AgAsSe2 in R-3m, #166, at 1 GPa by PBE → N(E) within ~0.2 eV of EF 0.108 states/eV per atom
ZrMo2Nb2N5 in Imm2, #44 by r²SCAN → N(E) within ~0.2 eV of EF 0.399 states/eV per atom
LaNbCoAu in Amm2, #38 by AM05 → N(E) within ~0.2 eV of EF 0.884 states/eV per atom, mean carrier speed at the Fermi energy 2.986 10⁵ m/s
ordered Si0.5Ge0.25Sn0.25 in R3m, #160, -1% uniaxial strain along [11-20] by PBE → N(E) within ~0.2 eV of EF 0.065 states/eV per atom, E_strain 0.824 meV atom⁻¹, stress along the uniaxial loading direction (positive for tension) -0.973 GPa
CsCl-type TaMo, +3.6% shear strain between [001] and [110] by PBE → N(E) within ~0.2 eV of EF 0.618 states/eV per atom, mean carrier speed at the Fermi energy 7.618 10⁵ m/s, shear component of the stress tensor 2.184 GPa
simple cubic As by AM05 (remark: doubtful) → N(E) within ~0.2 eV of EF 0.399 states/eV per atom
beta′-AgZn by PBE+D3(BJ) → N(E) within ~0.2 eV of EF 0.239 states/eV per atom, mean carrier speed at the Fermi energy 14.31 10⁵ m/s, modulus of rigidity (Hill average) 29.11 GPa, Hill Young's modulus EH 80.33 GPa, elastic stiffness coefficient c11 119.7 GPa, elastic stiffness coefficient c12 107.0 GPa; vs experiment: C11 = 101.9 GPa (ultrasonic pulse-echo data of Matsuo 1980)
MoReSe4, two-dimensional structure, -1.5% biaxial strain in its plane by PW91 → N(E) within ~0.2 eV of EF 0.392 states/eV per atom
TiTaC2 in R-3m, #166 by r²SCAN → N(E) within ~0.2 eV of EF 0.277 states/eV per atom, mean carrier speed at the Fermi energy 7.249 10⁵ m/s
CoSb in P63/mmc, #194, on the lattice of CoAs by LDA → N(E) within ~0.2 eV of EF 0.429 states/eV per atom, mean carrier speed at the Fermi energy 6.915 10⁵ m/s, maximum local spin moment 0.000 μB
LuScMn2O6 in P-3m1 by PBEsol → N(E) within ~0.2 eV of EF 0.133 states/eV per atom, degree of spin polarisation around EF -22.75 %, maximum local spin moment 3.497 μB
ordered NaGaS1.5Se0.5 in Pm, #6 by PBE → N(E) within ~0.2 eV of EF 0.119 states/eV per atom
Fe6PtNi in P4/mmm, -1.5% uniaxial strain along [100] by PBEsol → N(E) within ~0.2 eV of EF 1.027 states/eV per atom, degree of spin polarisation around EF -51.55 %, maximum local spin moment 2.662 μB, E_strain 0.429 meV atom⁻¹, stress along the uniaxial loading direction (positive for tension) -0.769 GPa
Ir2PtNiSi4 in Pm, #6, -2.4% biaxial strain in the (100) plane, other dimensions held by BLYP → N(E) within ~0.2 eV of EF 0.247 states/eV per atom
rock-salt SnSb in Fm-3m, -2% uniaxial strain along [111] by r²SCAN (remark: doubtful: the k-mesh, or the interpolation on it, may be too coarse) → N(E) within ~0.2 eV of EF 0.414 states/eV per atom, mean carrier speed at the Fermi energy 13.83 10⁵ m/s
ScTaIn2As2 in F222, #22, +2.25% biaxial strain in the (001) plane, other dimensions held by PBEsol → N(E) within ~0.2 eV of EF 0.505 states/eV per atom, E_strain 13.07 meV atom⁻¹, average in-plane stress (σxx + σyy)/2 (tensile > 0) 4.714 GPa
InGa4P2Sb3 in R3m, +1.5% biaxial strain in the (0001) plane by r²SCAN → N(E) within ~0.2 eV of EF 0.025 states/eV per atom
HfZr4CN4 in R-3m, #166 by r2SCAN+rVV10 → N(E) within ~0.2 eV of EF 0.288 states/eV per atom
TaC in P63mc, #186 by PBEsol → N(E) within ~0.2 eV of EF 0.355 states/eV per atom
AuSbAsI in R3m by PBE+D3(BJ) → N(E) within ~0.2 eV of EF 0.618 states/eV per atom, mean carrier speed at the Fermi energy 5.768 10⁵ m/s
Hf4Nb in P-3m1 by AM05 → N(E) within ~0.2 eV of EF 0.894 states/eV per atom
CoTi in Pm-3m, #221 by PBEsol → N(E) within ~0.2 eV of EF 1.066 states/eV per atom, mean carrier speed at the Fermi energy 3.224 10⁵ m/s, maximum local spin moment 0.750 μB
Ru2NF2Cl in Pmmm, #47 by AM05 → N(E) within ~0.2 eV of EF 0.541 states/eV per atom
Ni3Cu3Al2 in R-3m, #166, on the lattice of Ni3Cu3Sn2 by r²SCAN → N(E) within ~0.2 eV of EF 0.566 states/eV per atom